Formula & Space group & Case & Method & Remark & Result & measured \\
\hline
BaP$_2$O$_6$ & P$\bar{3}$1m & - & DFT-LDA & doubtful: it includes the strain energy of another functional's geometry & E$_f$ -2.76 eV atom⁻¹ & - \\
HfPt$_8$ & I4/mmm & - & DFT (PBEsol) & - & lowest optical-branch frequency at the BZ center (negative for an imaginary mode) 94.29 1/cm & - \\
B11 TiAu & - & [110], [001] shear strain component = +3.38% & HSE12 & without LO-TO splitting & highest-frequency Γ mode without LO–TO splitting 314 1/cm & - \\
LaNiAl$_4$Ge$_2$ & R$\bar{3}$m & (0001) plane strained biaxially by -2% & AM05 & - & calculated band-gap energy 0.00 eV & - \\
Ba$_2$Lu$_2$O$_5$ & P4/mmm & (001) plane strained biaxially by -1.5% & r2SCAN meta-GGA & - & average electronic part of the relative permittivity 4.029; directionally averaged long-wavelength refractive index 2.007; Δn (n$_e$ − n$_o$) 0.029 & - \\
TiTaN & P4/nmm & - & r2SCAN meta-GGA & - & basal-plane resistivity due to electron-phonon scattering at 300 K 27.09 μΩ cm; e-ph resistivity at 300 K (I ∥ c) 59.00 μΩ cm; λ$_{ep}$ 0.396; electron mean free path λ (300 K) 5.330 nm & - \\
NaFeS$_3$ & R$\bar{3}$ & (0001) plane strained biaxially by -2% & r2SCAN meta-GGA & - & lowest optical-branch frequency at the BZ center (negative for an imaginary mode) 57.62 1/cm & - \\
Sc2CrN3 & C2/m & - & DFT-LDA & - & magnetic moment per atom 0.00 μB/atom & - \\
LaAg$_3$Al$_2$ & Cmmm & - & AM05 & - & mean atomic volume 19.6 Å3/atom & LaAg3Al2 (P6/mmm): volume = 20.21 Å³/atom (diffraction) \\
rock salt GaN & Fm$\bar{3}$m & -1% strain applied along the [001] axis & HSE06 hybrid DFT & - & calculated band-gap energy 1.80 eV & unstrained GaN (hexagonal): band gap = 3.4 eV (298 K, direct, approximate) \\
ordered Ca$_2$MgSb$_{1.5}$As$_{0.5}$ & Cm & - & WC & - & conduction-band effective mass 0.28 m₀ & - \\
Zr$_2$Al & P$\bar{6}$2m & - & HSE06 hybrid DFT & - & E$_f$ -0.29 eV atom⁻¹ & - \\